First-principles data

| Crystal | Space group | System | Functional | Result | lab value |
|---|---|---|---|---|---|
| SnFBr | C2/m | at 2 GPa | HSE06 | calculated smallest direct gap 2.902 eV | - |
| alpha′-gallium(III) sulfide | Cc, #9 | at 2 GPa | MN12-SX | calculated smallest direct gap 3.139 eV | Ga2S3 (Cc) at ambient pressure: band gap = 2.8 eV |
| Al1 Ga1 N3 Sc1 | Imm2, #44 | uniaxial [010] strain of -1.5% | HSE06 | calculated smallest direct gap 3.341 eV | - |
| Cd5S4Te | I-4m2 | - | DSH | calculated smallest direct gap 1.744 eV | CdS0.8Te0.2 (alloy, wurtzite, P63mc): optical gap = 2.0 eV (film, direct allowed transition, optical transmission) |
| Cl6 Na2 Pb1 Sr1 | R3, #146 | applied [11-20]–[1-100] shear of +3.38% | TASK | calculated smallest direct gap 6.034 eV | - |
| half-Heusler TaRhSn | - | - | PBE0 | calculated smallest direct gap 2.795 eV | - |
| H6 K1 Rh1 Sr1 | F-43m, #216 | (110) biaxial strain, ε = +3% | r²SCAN+D3(BJ)-ATM | calculated smallest direct gap 3.343 eV | - |
| silver antimonate | C2/m, #12 | - | evGW0@r²SCAN | calculated smallest direct gap 1.967 eV | AgSbO3 (Fd-3m): optical gap = 2.3 eV (at room temperature, by spectroscopic ellipsometry, on a polished pressed pellet) |
| Cu1 O6 Sc3 | P-1, #2 | (010) biaxial strain, ε = -1.5% | PBEsol | calculated smallest direct gap 0.874 eV | - |
| ordered In0.25Al0.75Sb | R3m, #160 | - | GW (G₀W₀@PBEsol) | calculated smallest direct gap 1.374 eV | - |
| zinc diphosphide | I4122, #98 | - | revPBE0 | calculated smallest direct gap 3.486 eV | ZnP2 (P41212): smallest direct gap = 2.46 eV (optical spectra) |
| Rb2Cu2HfS4 | C222 | +3% uniaxial strain along [001] | HSEsol | calculated smallest direct gap 3.524 eV; energy relative to the unstrained cell 4.486 meV/atom; uniaxial stress, positive in tension 1.992 GPa | - |
| Ca2 N2 Sr1 | P-3m1, #164 | - | HSE06 | calculated smallest direct gap 2.949 eV | - |
| wurtzite aluminum phosphide | P63mc, #186 | (0001) biaxial strain, ε = -1% | DSH | calculated smallest direct gap 3.514 eV | unstrained AlP (F-43m): smallest direct gap = 3.56 eV (300 K) |
| Ga5NP4 | Imm2 | on the lattice of Al5NP4 | r2SCAN | calculated smallest direct gap 0.668 eV | - |
| S4 Se2 Sn3 | C2/m, #12 | - | HSE12 | calculated smallest direct gap 2.078 eV | - |
| MgCdZnS3 | P63mc | - | HSE06 | calculated smallest direct gap 2.885 eV | - |
| ordered In0.8Ga0.2P0.2As0.8 | Imm2, #44 | uniaxial [010] strain of -1.6% | HISS | calculated smallest direct gap 1.063 eV; energy relative to the unstrained cell 2.125 meV/atom; uniaxial stress, positive in tension -1.643 GPa | - |
| Li1 N1 O4 Zn1 | I-4, #82 | - | M06 | calculated smallest direct gap 7.711 eV | - |
| Ag3 K1 Se4 Zr1 | P-43m, #215 | - | HISS | calculated smallest direct gap 3.227 eV; hole mass (harmonic mean over directions) 0.703 m_e; shear modulus (Hill average) 6.03 GPa; Young's modulus (Hill average) 16.90 GPa; elastic constant C11 45.83 GPa; elastic constant C12 19.38 GPa | - |
| Cs3K2AgSb2 | R-3m | -4.5% biaxial strain in the (0001) plane | HSE06 | calculated smallest direct gap 2.136 eV; energy relative to the unstrained cell 22.14 meV/atom; mean in-plane stress, positive in tension -2.032 GPa | - |
| B1 O4 V1 | I-4, #82 | - | LDA+U | calculated smallest direct gap 3.110 eV | - |
| zinc tin nitride | R3m, #160 | - | PBEsol0 | calculated smallest direct gap 0.392 eV | - |
| ordered In0.5Al0.5P | P3m1, #156 | uniaxial [0001] strain of -1.5% | r2SCAN | calculated smallest direct gap 2.037 eV | In0.5Al0.5P (alloy, F-43m): smallest direct gap = 2.69 eV (film, 5 K) |